First-principles data

[PET-MAD-S 1.6 (machine-learned potential)] orthorhombic Cu4Fr3Rb (Pmmm, #47): volume = 40 Å3/atom
[HSE06] hexagonal AlFe6Ge2 (P-62m, #189) (remark: doubtful: it relaxed to a cell whose proportions differ from the given one's by over 8%): D(E) averaged from about 0.2 eV below to about 0.2 eV above E_F = 0.289 states/eV per atom, near-E_F spin polarization = -26.12 %, largest local magnetic moment (spin contribution) = 3.013 μB
[HSE06] Y3Ir2AgIn3 (P-62m), at 8 GPa: computed E_gap = 0.0 eV
[GFN1-xTB (tight binding)] monoclinic C3Ti2V2 (C2/m, #12), under biaxial strain of -2.25% in the (001) plane: E_strain = 12.42 meV per atom, average in-plane stress (tensile positive) = -9.457 GPa
[GFN1-xTB (tight binding)] hexagonal NbSe2 (P6_3/mmc, #194), uniaxial strain ε = +3% along [1-100]: D(E) averaged from about 0.4 eV below to about 0.4 eV above E_F = 1.017 states/eV per atom, E_strain = 3.125 meV per atom, σ_uniaxial (tensile > 0) = 1.874 GPa
[HSE06] tetragonal AsLa2O8P (I-4, #82), uniaxial strain ε = -1% along [100]: computed E_gap = 6.5 eV
[PBEsol] tetragonal Al4As3InN2 (I-4m2, #119): bulk modulus B_0 = 95 GPa
[PBEsol] Zn3Se2Te (P31m): hole conductivity effective mass (directional harmonic mean) = 0.232 m0
[BLYP] B1 AsIn, at p = 1 GPa: volume = 25 Å3/atom [experimental value: AsIn (F-43m) at ambient pressure: volume 27.79 Å³/atom (diffraction)]
[r²SCAN+rVV10] monoclinic Se6SnTaZr (Cm, #8): mean distance d_avg of the 3 nearest atoms from the Se site = 2.676 Å
[HSE06] trigonal Al2Fe2Si (P-3m1, #164): volume = 13 Å3/atom
[PBEsol] monoclinic Ga3Te4 (C2/m, #12): volume = 28 Å3/atom
[MS1] orthorhombic BiGa2O8Sb (Immm, #71): volume = 11 Å3/atom
[r2SCAN] hexagonal Al3Mo (P6_3/mmc, #194): computed E_gap = 0.0 eV [experimental value: Al3Mo (phase not stated): band gap 0 eV (metallic, no gap)]
[r²SCAN+SOC] hexagonal BiEuLi (P6_3/mmc, #194): magnetic moment per atom = 2.3 Bohr magnetons per atom
[PBEsol] monoclinic H8HfSr2 (C2/m, #12): heat of formation = -0.3 eV/atom
[r2SCAN] Ta3Ti3WIr5 (Cmm2), at 10 GPa: length of lattice vector a = 4.193 Å, unit-cell parameter b = 12.62 Å, cell parameter along the c axis = 6.793 Å, ρ = 16.93 g/cm3, nearest-neighbor distance averaged over all atoms = 2.627 Å, shortest Ta–neighbor distance in the first coordination shell = 2.715 Å
[r2SCAN] monoclinic Ge5Pb3Se2Te6 (Cm, #8), uniaxial strain ε = +0.5% along [100]: longest Ge–neighbour distance in the first coordination sphere = 3.498 Å
[HISS] PdPt3Si4 (P-1) (remark: doubtful: it includes the strain energy of another functional's geometry): energy difference ΔE with respect to the Pm ordered configuration = -4.508 meV per atom
[SevenNet-0+D3(BJ) (machine-learned potential)] RbAgSiH6 (P312): volume = 12 Å3/atom
[PBEsol] chalcopyrite AgInSe2 (I-42d), +0.8% uniaxial strain along [001]: E_strain = 0.111 meV per atom, σ_uniaxial (tensile > 0) = 0.193 GPa
[HSE06+D3(BJ)] triclinic C28H30O2S2 (P-1, #2), at p = 1.5 GPa (remark: without LO-TO splitting): highest phonon wavenumber at q = 0 (without LO–TO splitting) = 3244 cm-1
[r2SCAN] Rb2FeSe2 (Ibam): ρ = 4.002 g/cm3, nearest-neighbor distance averaged over all atoms = 2.859 Å, length of lattice vector a = 7.310 Å, unit-cell parameter b = 13.77 Å, cell parameter along the c axis = 6.345 Å, mean distance d_avg of the 10 nearest atoms from the Rb site = 3.640 Å
[rev-vdW-DF2] monoclinic Br6HPd (C2/m, #12): computed E_gap = 0.0 eV